GFN1-xTB (tight binding) gives HfTi4N5 in R-3m (+1.5% uniaxial strain along [11-20]) a strain energy per atom of 2.001 meV per atom and a σ (uniaxial, tension positive) of 3.939 GPa.
vdW-DF-cx predicts that CoCl2 in P-3m1 has a mean atomic volume of 18.8 Å3/atom. Experiment gives CoCl2 (R-3m) a volume of 21.09 Å³/atom (diffraction).
GGA-PBEsol gives HfO2 in P42/nmc (+2.4% [001] uniaxial strain) a mean atomic volume of 11.1 Å3/atom. In experiments on unstrained HfO2 (P21/c), the volume is 11.53 Å³/atom (diffraction).
GGA-PBE gives Sn2Mg3O5 in I4/mmm a formation energy per atom of -1.86 eV/atom.
LAK predicts that Ru6MoNb in P4/mmm (biaxially strained by +2% in the (001) plane) has a density of electronic states g(E) within roughly 0.2 eV on either side of the Fermi level of 1.006 states/eV per atom.
PET-OMat-S (machine-learned potential) predicts that MoZrN2 in P-3m1 has an arithmetic mean of the Voigt and Reuss shear moduli of 148.6 GPa, a modulus of elasticity (Hill average) of 373.9 GPa, a c11 of 392.6 GPa, a c12 of 118.6 GPa, a c13 of 214.0 GPa and a c33 of 514.5 GPa.
optB88-vdW gives InCuTe2 in C2/m (remark: doubtful: it includes the strain energy of another functional's geometry) a formation energy per atom of -0.13 eV/atom. In the lab, InCuTe2 (I-42d) shows a formation enthalpy of -107.1 kJ/mol.
GGA-PBEsol gives rutile TiO2 (biaxially strained by +2.4% in the (100) plane) a strain energy per atom of 11.84 meV per atom and a mean in-plane normal stress in the tension-positive convention of 7.881 GPa.
GGA-PBEsol gives an atomically thin sheet of Cr3Se4 (uniaxial Δa/a0 = -1%, with a the shortest lattice vector) a magnetization M of 1.43 μB/atom.
GGA-PBE predicts that PbSnGeSi3N8 in Pm has a lattice parameter along the a axis of 7.985 Å, a cell parameter along the b axis of 3.129 Å, a c-axis length of 8.118 Å, a density ρ of 5.467 g cm⁻³, an average nearest-neighbour interatomic distance of 1.812 Å and a conventional unit cell angle β of 117.0 deg.
r²SCAN gives AlNb3C2 in P63/mmc (biaxially strained by -2% in the (0001) plane) a lattice parameter along the a axis of 3.053 Å, a c-axis length of 19.48 Å, a density ρ of 6.963 g cm⁻³, an average nearest-neighbour interatomic distance of 2.295 Å, a distance from carbon to the closest atom in its first coordination shell of 2.173 Å and a distance from C to its farthest first-shell neighbor of 2.211 Å.
r²SCAN predicts that SnSi4Ge5 in Imm2 (-1% biaxial strain in the (001) plane) has a distance from Si to its farthest first-shell neighbor of 2.417 Å and an ε⊥ (normal to the (001) plane) of 0.722 %.
GGA-PBEsol gives Al5As2Sb3 in I-4m2 (+1.5% biaxial strain in the (001) plane) an ε⊥ (normal to the (001) plane) of -1.563 %.
r²SCAN predicts that ZrS in P4/nmm has a density of electronic states g(E) within roughly 0.2 eV on either side of the Fermi level of 0.620 states/eV per atom and a Fermi-surface average of vF of 5.106 10⁵ m/s.
r²SCAN gives V3TiO8 in P2/m ((001) plane strained biaxially by +1%, remaining dimensions unchanged) an average nearest-neighbour interatomic distance of 1.919 Å, a distance from oxygen to the closest atom in its first coordination shell of 1.895 Å and a distance from O to its farthest first-shell neighbor of 2.022 Å.
GLLB-SC gives rock-salt CsI (biaxially strained by +3% in the (111) plane) a computed Eg of 7.45 eV. As measured, unstrained CsI (Pm-3m) has a band gap of 6.1 eV (300 K, Tl-activated scintillator).
PET-OMat-S+D3(BJ) (machine-learned potential) gives Al2TeSe in R3m a formation energy per atom of -0.44 eV/atom.
GGA-PBE gives Ta2LiNaO6 in Amm2 an electron effective mass of 0.49 m₀.
GGA-PBE predicts that Mg3P2 in Pn-3m has a lattice parameter along the a axis of 6.020 Å, a density ρ of 2.053 g cm⁻³, an average nearest-neighbour interatomic distance of 2.607 Å, a distance from phosphorus to the closest atom in its first coordination shell of 2.607 Å and a distance from P to its farthest first-shell neighbor of 2.607 Å. Measurements on it find a = 5.92 Å (diffraction). Measurements on Mg3P2 (anti-Mn2O3 type, Ia-3) find a density of 2.06 g/cm³ (298 K).
LDA predicts that wurtzite BAs has a computed Eg of 1.07 eV. Experiment gives BAs (cubic (zinc blende), F-43m) a band gap of 1.82 eV (single crystal, 300 K, UV-visible absorption).
vdW-DF-cx predicts that WO3 in Pm-3m (-4.5% strain along [001], no Poisson relaxation) has a lowest ω_opt(Γ) (< 0 if imaginary) of -337.6 cm-1.
PBEsol+U predicts that Ba2CoMoO6 in Fm-3m has a magnetization M of 0.30 μB/atom.
PET-OMAD-S (machine-learned potential) gives CdRuPBi in R3m a lowest ω_opt(Γ) (< 0 if imaginary) of 32.03 cm-1.
GGA-PBE predicts that Re2PbO6 in R-3m (-1.2% [0001] uniaxial strain) has an avg. transverse strain εT of -0.033 %.